First-principles data

formula  space group  case  functional  remark  volume [Å³ per atom]  expt.
ordered In0.5Ga0.5Sb  P3m1  m/n superlattice, m = 2, n = 2  PBEsol  -  31  -
BaAs2  P6/mmm  -  SevenNet-l3i5 (machine-learned potential)  -  30  BaAs2 (Pc): volume 28.99 Å³/atom (diffraction)
ZnCdHg2S2Te2  P3m1  m/n superlattice, m = 2, n = 2  Stillinger-Weber (force field)  -  28  -
ordered AlAs0.5P0.5  P3m1  m/n superlattice, m = 3, n = 3  PBEsol  -  22  -
BiFeO3  R3c  -  PBEsol  not the ground state  12  volume 12.48 Å³/atom (diffraction)
hexagonal MnNiGe  -  -  optB86b-vdW  -  12  -
Hf2C  P42/mnm  -  MACE-MPA-0 (machine-learned potential)  -  16  -
hexagonal Lu2O3  -  -  PBE  -  13  Lu2O3 (I213): volume 13.94 Å³/atom (diffraction)
MoWAl2N4  P3m1  m/n superlattice, m = 2, n = 2  LDA  -  11  -
W6ReMo  P2/m  m/n superlattice, m = 1, n = 1  PBEsol  -  16  -
MnFeNi2Ge2  P-6m2  m/n superlattice, m = 2, n = 2  PET-OMat-S (machine-learned potential)  -  12  -
SnCdSe2  R-3m  -  PBEsol  -  24  -
CoPdNi  P3m1  -  PET-OMat-S (machine-learned potential)  -  13  -
infinite-layer CaCoO2  P4/mmm  -  PET-OMat-S (machine-learned potential)  -  12  -
HfZrS2Se2  P3m1  m/n superlattice, m = 1, n = 1  PBE+D3(BJ)  -  23  -
AgPt  Pmmm  m/n superlattice, m = 3, n = 3  EAM (force field)  -  16  -
WSiGe  Pmmn  2 + 2 superlattice  PBE  -  15  -
Ti2TaNbCu2Ru2  Pmm2  m/n superlattice, m = 2, n = 2  r2SCAN  -  15  -
Sc2TaNbAuAg  Cm  m/n superlattice, m = 2, n = 2  SevenNet-0 (machine-learned potential)  -  20  -
Cs2AgAuO2  C2/m  1 + 1 superlattice  r2SCAN+D3(BJ)  -  29  -
wurtzite HgS  P63mc  -  CHGNet 0.3.0 (machine-learned potential)  -  27  HgS (F-43m): volume 25.05 Å³/atom (diffraction)
GaAlAsP  R3m  2 + 2 superlattice  PET-MAD-S 1.6 (machine-learned potential)  -  22  -
In2Ga4AsPSb4  P3m1  m/n superlattice, m = 1, n = 1  PBEsol  -  28  -
TiAlW4  Cmmm  m/n superlattice, m = 1, n = 1  PBEsol  -  16  -